Computed values

DFT-PBE predicts that Ga$_4$N$_3$P (space group P3m1) (-4.5% biaxial strain in the (10-10) plane) has a volume of 13.0 Å³/atom.
PBEsol+U gives TiZrCa$_2$O$_6$ (space group Pmm2) (remark: doubtful: it relaxed to a cell whose proportions differ from the given one's by over 8%) a volume of 13.0 Å³/atom.
MACE-MPA-0 (machine-learned potential) predicts that NbNaO$_2$ (space group P6$_3$/mmc) has a volume of 11.3 Å³/atom. Measurements on it find a volume of 11.01 Å³/atom (diffraction).
DFT-PBE predicts that alpha-elemental chromium has a volume of 11.6 Å³/atom. In experiments on it, the volume is 11.99 Å³/atom (diffraction).
DFT-PBEsol predicts that CsGeCl3 (space group R3m) has a volume of 29.5 Å³/atom.
PBE+D3(BJ) gives copper indium phosphorus selenide (space group P$\bar{3}$1c) (-0.75% biaxial strain in the (0001) plane) a volume of 22.5 Å³/atom.
PET-OMAD-S (machine-learned potential) gives Al$_2$Ga$_3$InN$_6$ (space group P3m1) a volume of 11.7 Å³/atom.
MACE-MPA-0 (machine-learned potential) gives Pb2BiNbO6 (space group Amm2) (-2% biaxial strain in the (010) plane) a volume of 17.2 Å³/atom.
PBE+D3(BJ) gives 2H-plumbous iodide (space group P$\bar{3}$m1) a volume of 41.8 Å³/atom. Measurements on PbI2 (P-3m1) find a volume of 41.79 Å³/atom (diffraction).
PET-OMat-S (machine-learned potential) gives β-plumbic oxide a volume of 14.8 Å³/atom. In experiments on PbO2 (P42/mnm), the volume is 13.88 Å³/atom (diffraction).
DFT-PBEsol predicts that ZrTaBa$_2$O$_6$ (space group P4/mmm) (at 2.5 GPa) has a volume of 13.9 Å³/atom.
DFT (LDA) predicts that hexagonal boron nitride (+1.2% biaxial strain in the (0001) plane) has a volume of 9.0 Å³/atom. Measurements on unstrained BN (P63/mmc) find a volume of 9.04 Å³/atom (diffraction).
DFT-PBEsol predicts that BiV$_3$Sb (space group R$\bar{3}$m) (+0.5% biaxial strain in the (0001) plane) has a volume of 17.8 Å³/atom.
MACE-MPA-0 (machine-learned potential) gives cubic germanium(II) selenide (at 1.5 GPa) a volume of 22.2 Å³/atom. As measured, GeSe (Pnma) at ambient pressure has a volume of 22.91 Å³/atom (diffraction).
DFT-PBEsol gives IrTi$_3$Si$_4$ (space group Pm) (-0.5% biaxial strain in the (001) plane) a volume of 14.1 Å³/atom.
DFT-PBE gives ordered Ge$_{1.5}$Si$_{1.5}$N$_4$ (space group C2) (+1% uniaxial strain along [100]) a volume of 10.7 Å³/atom.
PET-OMAD-S (machine-learned potential) gives ordered Si$_{0.5}$Sn$_{0.5}$ (space group Cm) (+2% biaxial strain in the (010) plane) a volume of 27.4 Å³/atom.
LDA+U gives PrBaLiTeO$_6$ (space group F$\bar{4}$3m) a volume of 12.1 Å³/atom.
DFT-PBE gives ordered In$_{0.5}$Ga$_{0.5}$N (space group P3m1) a volume of 13.8 Å³/atom.
DFT-PBEsol gives AlBiLa$_2$O$_6$ (space group P4/mmm) a volume of 13.9 Å³/atom.
PET-OMat-S+D3(BJ) (machine-learned potential) gives 2H-carborundum (space group P6$_3$mc) (-0.5% biaxial strain in the (0001) plane) a volume of 10.2 Å³/atom. Experimentally, unstrained SiC (P63mc) has a volume of 10.34 Å³/atom (diffraction).
DFT (LDA) gives Cu4TiS4 (space group I-42m) (-1.5% biaxial strain in the (001) plane) a volume of 16.2 Å³/atom.
DFT-PBEsol gives D023 TlPd$_3$ a volume of 16.1 Å³/atom.
PBE+U gives MnCu$_5$F$_8$ (space group R$\bar{3}$m) a volume of 13.3 Å³/atom.
SevenNet-0 (machine-learned potential) predicts that NaTiSSe (space group Pmm2) has a volume of 26.9 Å³/atom.
r2SCAN+SOC predicts that ordered Sn$_{0.375}$Si$_{0.625}$ (space group Pmm2) has a volume of 25.1 Å³/atom.
WC predicts that Zn3MoN4 (space group Pmn21) has a volume of 12.1 Å³/atom. Experimentally, Zn3MoN4 (Pmn21) has a volume of 12.33 Å³/atom (295 K, diffraction).
DFT-PBEsol predicts that Ga$_2$In$_2$As$_3$P (space group P3m1) has a volume of 24.7 Å³/atom.
DFT-PBE gives rock-salt InN (space group Fm-3m) (started as Cmcm) a volume of 13.0 Å³/atom. Experimentally, InN (P63mc) has a volume of 15.39 Å³/atom (diffraction).
MACE-MPA-0 (machine-learned potential) gives CeC$_3$O$_6$H$_3$ (space group R3m) (+1% biaxial strain in the (0001) plane) a volume of 10.7 Å³/atom. Measurements on unstrained CeC3O6H3 (R3m) find a volume of 10.49 Å³/atom (296 K, diffraction).
PBE+U predicts that Ru$_2$EuCGe (space group Cmcm) has a volume of 16.6 Å³/atom.
DFT-PBE predicts that ScAlN2 (space group P4/mmm) has a volume of 10.2 Å³/atom.